DFT results

formula; space group; system; lab value; theory; remark; result
AlCl3; C2/m, monoclinic; 4 GPa; -; DFT (r2SCAN); -; conduction-band effective mass 0.73 m0
V2Te3; R-3, rhombohedral; (0001)-plane biaxial strain: +2%, cell clamped out of plane; -; DFT-PBEsol; -; "density of states N(E) averaged over approximately EF ± 0.2 eV 1.028 states/eV per atom; spin polarization near the Fermi level 92.95 %; largest local magnetic moment (spin contribution) 2.069 μB"
MgIr6Ga6; P6/mmm, hexagonal; 16 GPa; -; DFT-PBEsol; -; relative volume change -6.708 %
rutile IrO2; -; -; volume = 10.68 Å³/atom (diffraction); DFT-PBEsol; -; atomic volume 10.5 Å3/atom
Ga5AlAs6; C222; -1% biaxial strain in the (001) plane; -; DFT-PBE; -; atomic volume 23.7 Å3/atom
MnBiTe3; C2/m, monoclinic; -; -; hybrid DFT (HSE06); -; largest local magnetic moment (spin contribution) 3.863 μB
KBiHf2O6; Amm2, orthorhombic; (100)-plane biaxial strain: +1.5%, cell clamped out of plane; -; PET-OMat-S (machine-learned potential); -; "strain energy 5.840 meV per atom; avg. in-plane stress (+ = tension) 4.106 GPa"
Bi4Te3Se3; -; sheet; -; RPBE; -; ionization potential 5.30 eV
Hf3Ge3N8; R3, rhombohedral; -; -; vdW-DF-C09; doubtful; orientationally averaged effective hole mass (harmonic average) 1.675 m0
GeSiO4; C2221, orthorhombic; -; -; MACE-MPA-0 (machine-learned potential); -; enthalpy of formation -2.38 eV atom⁻¹
LiLu4AlSe8; F-43m, cubic; -; -; MACE-MPA-0 (machine-learned potential); -; atomic volume 26.6 Å3/atom
Ta2NbW2C5; R-3m, rhombohedral; 10 GPa; -; RPBE; -; density of states N(E) averaged over approximately EF ± 0.2 eV 0.312 states/eV per atom
HgZnS2; P3m1, trigonal; -2% (0001) biaxial strain; -; DFT (LDA); -; atomic volume 21.1 Å3/atom
beta-AgI; P63mc; -; band gap = 2.8 eV; HSE06@PBE; -; computed Eg 2.45 eV
InGaNAs; P3m1, trigonal; -; -; DFT-PBE; -; density of states N(E) averaged over approximately EF ± 0.2 eV 0.113 states/eV per atom
rock-salt LaSe; Fm-3m, cubic; -; bulk modulus = 74 GPa (powder, synchrotron X-ray diffraction in a diamond anvil cell); DFT (r2SCAN); -; bulk modulus K 73 GPa